DFT results

tetragonal VTaC$_2$ (space group P4/mmm) by DFT-PBE → enthalpy of formation -0.5 eV per atom
orthorhombic WMoTe$_4$ (space group Pmn2$_1$) by SevenNet-0 (machine-learned potential) (remark: doubtful: it includes the strain energy of another functional's geometry) → enthalpy of formation -0.2 eV per atom
Hf$_2$CSn MAX phase (space group P6$_3$/mmc), S incorporated on the C sublattice, on 1 of 8 sublattice sites by DFT (LDA) (remark: doubtful) → D(E) averaged from about 0.4 eV below to about 0.4 eV above E$_F$ 0.316 states/eV per atom
rhombohedral LiNbO$_3$ (space group R3c) by MACE-MPA-0+D3(BJ) (machine-learned potential) → enthalpy of formation -2.7 eV per atom [measured: formation enthalpy -1342 kJ/mol (rhombohedral, powder, 298 K, oxide melt solution calorimetry with thermochemical cycle)]
Zr3TeS2 (space group R32) by DFT-PBE → enthalpy of formation -1.3 eV per atom
Cu2Sb-type MnAlGe by DFT (LDA) → D(E) averaged from about 0.2 eV below to about 0.2 eV above E$_F$ 0.557 states/eV per atom, spin polarisation of the electronic states near the Fermi level -14.02 %, highest spin magnetic moment among all atomic sites 2.132 μB [measured: ordered moment 1.4 μB (powder, for Mn, neutron diffraction)]
Sn3Si5 (space group P3m1), Mg substituting for Si (site 3 of 5), 1 in 20 by DFT-r2SCAN → D(E) averaged from about 0.4 eV below to about 0.4 eV above E$_F$ 0.120 states/eV per atom
monoclinic MgCd$_2$Zn$_3$O$_6$ (space group Cm), neutral O interstitial, 36-atom simulation cell by HSE03 → theoretical widest band gap in the vicinity of the Fermi level 2.024 eV, theoretical ε(lowest unoccupied) − ε(highest occupied) 2.024 eV
fluorite-type CoSi$_2$, (111) surface plane, film 9.3 angstroms in thickness by SevenNet-0 (machine-learned potential) → specific surface energy 0.9 J/m2
rhombohedral VNiF (space group R3m), (11$\bar{2}$0) surface plane, film 5.2 angstroms in thickness by DFT-PBE → specific surface energy 1.2 J/m2
monoclinic Sn$_5$ZnO$_6$ (space group Pm), free-standing 2D crystal, 1 layer thick by PBE+D3(BJ) (remark: doubtful) → hole eff. mass (directional harmonic avg.) 2.424 mₑ
orthorhombic MgAlB$_4$ (space group Immm), (100) surface plane, film 9.1 angstroms in thickness by PET-OMat-S (machine-learned potential) → specific surface energy 2.4 J/m2
Fe3Si (space group Fm-3m), (110) surface, 3.9 Å film by DFT-PBEsol → specific surface energy 2.6 J/m2
trigonal VSiC$_2$ (space group P3m1), (11$\bar{2}$0) surface plane, film 6.2 angstroms in thickness by DFT-PBEsol → E$_{vac}$ − E$_F$ 4.4 eV
orthorhombic ZrTi$_2$N$_3$ (space group Immm), (001) surface plane, film 13.8 angstroms in thickness by DFT-PBEsol → specific surface energy 3.1 J/m2
cubic Ti$_3$NbLi$_4$ (space group Im$\bar{3}$m) by DFT-PBE → D(E) averaged from about 0.4 eV below to about 0.4 eV above E$_F$ 0.963 states/eV per atom, spin polarisation of the electronic states near the Fermi level -4.91 %, highest spin magnetic moment among all atomic sites 0.294 μB